{"formula": "Ge₃Si₃N₈", "sg": "No. 5", "case": "In at the Si position (site 2 of 2), 1 of 6 replaced", "xc": "HSE06+D3(BJ)", "calculated largest energy gap near the Fermi level [eV]": 2.554, "calculated energy of the lowest unoccupied state relative to the highest occupied state [eV]": 1.145, "net magnetic moment of the simulation cell (spin only) [μ_B]": 1, "maximum local spin moment [μ_B]": 0.500}
{"formula": "Cs₂SnI₆ (cesium tin(IV) iodide)", "sg": "No. 225", "case": "(1 1 1) surface plane, 7.0 Å thick layer", "xc": "PBEsol", "electron affinity (EA) [eV]": 5.13}
{"formula": "TiWAl4", "sg": "Amm2", "xc": "PBE", "cell volume per atom [A^3/atom]": 15.5}
{"formula": "α-cristobalite silica", "sg": "No. 92", "case": "(1 0 0) surface plane, 10.1 Å thick layer", "experimental value": "SiO2 (phase not stated): electron affinity = 0.9 eV", "xc": "MS2", "electron affinity (EA) [eV]": 4.10}
{"formula": "c-boron arsenide", "experimental value": "volume = 13.63 Å³/atom (diffraction)", "xc": "r²SCAN+D3(BJ)", "cell volume per atom [A^3/atom]": 13.5}
{"formula": "Cu₂SnS₃ (dicopper tin trisulfide)", "sg": "No. 9", "case": "(0 1 0) surface plane, 17.1 Å thick layer", "xc": "r2SCAN", "remark": "doubtful: it includes the strain energy of another functional's geometry", "specific surface energy [J/m²]": 0.51}
{"formula": "IrSbTe", "sg": "Pca21", "xc": "PET-OMat-S (machine-learned potential)", "formation energy [eV atom⁻¹]": -0.41}
{"formula": "Cu", "sg": "Fm-3m", "xc": "PBE", "electronic DOS in a window of about ±0.2 eV centered on the Fermi energy [states/eV per atom]": 0.299, "average electron speed at the Fermi level [10⁵ m/s]": 10.89}